DFT results

1. tetragonal Cd2SnGeP4 (I-4), (100)-plane biaxial strain: +3.6%: DFT-LDA volume 24 Å³ per atom
2. orthorhombic BaSr3Co2Pd2N2 (Fmmm), (010)-plane biaxial strain: +1%: SCAN+rVV10 theoretical band gap 0.0 eV
3. orthorhombic TaPd2 (Immm), -1.5% [001] uniaxial strain: DFT (PBEsol) volume 15 Å³ per atom; vs measured: unstrained TaPd2 (Immm): volume 15.36 Å³/atom (diffraction)
4. monoclinic Hg3As2I2 (C2/m): r2SCAN+D3(BJ)+SOC volume 31 Å³ per atom
5. rhombohedral Na2SrGeCl6 (R3): DD-r2SCANH theoretical smallest direct gap 6.569 eV
6. gamma-Si3N4 (Fd-3m): non-SCC DFTB (tight binding) volume 9 Å³ per atom; vs measured: Si3N4 (P63/m): volume 10.39 Å³/atom (150 K, diffraction)
7. tetragonal Sr5CaGe2O2 (I4/mmm): DFT (PBEsol) formation energy -1.5 eV per atom
8. rhombohedral AlSbO3 (R3m): LAK theoretical band gap 3.9 eV